Simulation summary

| crystal | space group | experimental value | method | cell volume per atom [A^3/atom] |
|---|---|---|---|---|
| LaO8RbW2 | C2/m, #12 | volume = 14.68 Å³/atom (diffraction) | r2SCAN+rVV10 | 14 |
| CPbZr2 | P6_3/mmc, #194 | - | DFT-PBEsol | 18 |
| CaMoO12P3Ti | R3c, #161 | - | r2SCAN+U | 13 |
| Bi2Pt3Se2 | I2_13, #199 | - | DFT (r2SCAN) | 23 |
| α-GeS | - | volume = 20.54 Å³/atom (diffraction) | r2SCAN+rVV10 | 21 |
| C15 Ir2Zr | - | volume = 16.61 Å³/atom (diffraction) | DFT (r2SCAN) | 17 |
| Br4NbRbS | C2, #5 | - | DFT (r2SCAN) | 33 |
| Ga3O14SbSi2Sr3 | P321, #150 | - | hybrid DFT (HSE06) | 13 |